DFT results

crystal; symmetry; case; theory; result; experimental value
Zr4TaGe4; P41, No. 76; -; r2SCAN; "crystal density 8.29 g/cm3; formation energy with respect to competing phases 25 meV/atom; E_coh 5.98 eV/atom; DOS at E_F 0.40 per eV per atom"; -
scheelite-type potassium metaperiodate; -; -; r2SCAN; atomic volume 17 Å3/atom; volume = 17.49 Å³/atom (diffraction)
Nd4C2O; R-3m, No. 166; -; r2SCAN+D4; "crystal density 6.85 g/cm3; formation energy with respect to competing phases -13 meV/atom; DOS at E_F 0.35 per eV per atom"; -
Rb3AuPb4; Pmmn, No. 59; -; r2SCAN; net spin moment 0.0 Bohr magnetons per atom; -
AuGa; P21/m, No. 11; -; r2SCAN; "shear modulus G 31 GPa; E-modulus 85 GPa"; -
FeB-type HfSi; Pnma; dilute Ir solute; r2SCAN; "solution energy of Ir on the Si site -0.78 eV; solution energy of Ir on the Si site at saturation 0.99 eV; volume change per Ir atom substituting for Si 7.1 Å³; binding energy E_bind of the Ir–vacancy pair (Ir on the Si sublattice) -0.39 eV"; -
ZnAs2; P21/c; -; r2SCAN+rVV10; "elongation ratio of the Wulff shape 1.16; flatness of the Wulff construction 1.2; percentage area of the main crystallographic form in the equilibrium habit 44 %; area-weighted mean surface energy from the Wulff construction 0.641 J/m²; E_form (5 nm NP) -0.079 eV/atom; equilibrium crystal shape (ECS) sphericity Ψ 0.90"; -
ScSeF; Cmcm, No. 63; -; r2SCAN; formation energy from the elements -2.9 eV/atom; -
Cd8Se7S; F-43m, No. 216; -; r2SCAN; "optical dielectric constant entering the Fröhlich polaron model 6.43; zero-frequency permittivity ε(0) used in polaron modelling 10.0; ⟨ħω_LO⟩ 26 meV"; -
calcium-ferrite-type CaGa2O4; Pnma; Co on Ga's site; the study of a defect (r2SCAN, against HSE06's band edges); ΔE_f of the defect at midgap under optimal growth conditions for its formation 0.14 eV; -
Ti2SnO6; P-31m; Cu on Ti's site; r2SCAN, against HSE06's band edges; "donor ionisation energy (E_C − E_D) 2.83 eV; acceptor ionization energy ΔE_A from the valence band edge 0.77 eV; depth of the deepest CTL from the closest band edge 1.13 eV"; -
MnIr2; Cmcm, No. 63; -; r2SCAN; "maximum magnetic moment on an individual atom 3.45 Bohr magnetons; magnetic polarization J 0.00 T; abs(P(E_F)) 0.00 %; E(lowest non-FM order) − E(FM) -246 meV per magnetic atom"; -